Within DFT-r2SCAN, lead mercury tin telluride (Pb₂HgSn₂Te₅) [#99] ((001)-plane biaxial strain: +1%) is found to have a volume of 32.3 Å³ per atom. Within DFT-PBEsol, MnB2 [P6/mmm] (remark: not the ground state) is found to have a volume of 7.3 Å³ per atom. Experimentally, it has a volume of 7.92 Å³/atom (diffraction). MnFeNi2 [I-4m2] (+1.5% uniaxial strain along [100]) was studied in DFT-PBEsol (remark: not the ground state; doubtful: the cells may be in different spin or electronic states, so their differences needn't come from the stated change), where its volume equals 11.2 Å³ per atom. iridium cobalt nickel silicide (Ir₂CoNi₅Si₈) [#6] (under uniaxial strain of +2% in the [010] direction) was studied in DFT-r2SCAN, where its volume equals 12.6 Å³ per atom. ordered Zr₀.₆Ti₀.₄N [#139] was studied in PW91, where its volume equals 11.3 Å³ per atom. ordered Sc₀.₅In₀.₅N [#166] ((0001)-plane biaxial strain: -0.8%) was studied in PW91, where its volume equals 12.2 Å³ per atom. CoCu [Pm-3m] was studied in MACE-MPA-0 (machine-learned potential), where its volume equals 11.7 Å³ per atom. Within DFT-PBE, WPt2 [Immm] is found to have a volume of 15.5 Å³ per atom. TiCo [Pm-3m] (at 8 GPa) was studied in DFT-r2SCAN, where its volume equals 12.7 Å³ per atom. B2 AlRu [Pm-3m] was studied in DFT-PBEsol, where its volume equals 13.2 Å³ per atom. Experimentally, it has a volume of 13.39 Å³/atom (diffraction). ZrSSe [#10] was studied in PET-MAD-S 1.6+D3(BJ) (machine-learned potential), where its volume equals 24.2 Å³ per atom. InGaS2 [P-6m2] (+1.5% biaxial strain in the (0001) plane) was studied in MACE-MPA-0+D3(BJ) (machine-learned potential), where its volume equals 25.0 Å³ per atom. Ge₃SSe₂ [#71] was studied in DFT-PBEsol, where its volume equals 20.7 Å³ per atom. Within DFT (LDA), B2Al5As5Sb2 [R3m] is found to have a volume of 21.2 Å³ per atom. FeCoSi4 [Fd-3m] was studied in DFT-PBE, where its volume equals 12.9 Å³ per atom. Within DFT-PBEsol, tin titanium oxide (SnTiO₄) [#141] is found to have a volume of 12.1 Å³ per atom. ordered Ba₀.₅Sr₀.₅HfO₃ [#121] ((110)-plane biaxial strain: +1%) was studied in PET-OMAD-S (machine-learned potential), where its volume equals 14.1 Å³ per atom. orthorhombic TaNi₃ (under uniaxial strain of -1.2% in the [001] direction) was studied in DFT-PBEsol, where its volume equals 11.8 Å³ per atom. In experiments on unstrained TaNi3 (Pmmn), the volume is 12.22 Å³/atom (diffraction). Within DFT-PBE, fcc Ta is found to have a volume of 18.8 Å³ per atom. In experiments on Ta (P-421m), the volume is 18.41 Å³/atom (diffraction). MgZn3O4 [Pm-3m] was studied in DFT-PBEsol, where its volume equals 9.6 Å³ per atom. Within PBE+U, silver nickel chromium oxide (Ag₂NiCr₃O₈) [#166] is found to have a volume of 11.8 Å³ per atom. Within PET-OMAD-S (machine-learned potential), cadmium telluride (CdTe) ((001)-plane biaxial strain: +2.4%) is found to have a volume of 34.7 Å³ per atom. Experimentally, unstrained CdTe (F-43m) has a volume of 34.01 Å³/atom (diffraction). NbMoCu6 [P-6m2] was studied in DFT-PBEsol, where its volume equals 12.8 Å³ per atom. Within SevenNet-0 (machine-learned potential), InAlGa₂N₃P [#6] ((001)-plane biaxial strain: -2%) is found to have a volume of 14.3 Å³ per atom. Within PBE+D3(BJ), 1T-PtSSe is found to have a volume of 18.4 Å³ per atom. Within rigid-ion Morse (force field), TiSi₂O₆ [#21] is found to have a volume of 15.5 Å³ per atom. Within DFT-PBEsol, ordered CuInS₁.₅Se₀.₅ [#5] is found to have a volume of 21.6 Å³ per atom. Within PET-OMAD-S (machine-learned potential), titanium tungsten germanide (TiWGe) [#189] (pressure: 6 GPa) is found to have a volume of 14.9 Å³ per atom. Within DFT (LDA), bismuth bromide (BiBr₃) [#182] ((0001)-plane biaxial strain: -1.5%) is found to have a volume of 31.3 Å³ per atom. Experiment gives unstrained BiBr3 (C2/m) a volume of 36.37 Å³/atom (diffraction). CaSO₄ [#31] was studied in SevenNet-0 (machine-learned potential), where its volume equals 13.7 Å³ per atom. In experiments on CaSO4 (Cmcm), the volume is 12.72 Å³/atom (diffraction). Ni [P63/mmc] (started as P63/mmc) was studied in EAM (force field), where its volume equals 10.8 Å³ per atom. In the lab, Ni (Fm-3m) shows a volume of 10.94 Å³/atom (diffraction). Within MACE-MPA-0 (machine-learned potential), MgHfNb₂ intermetallic [#25] (pressure: 8 GPa) (remark: doubtful: it relaxed to a cell whose proportions differ from the given one's by over 8%) is found to have a volume of 18.3 Å³ per atom.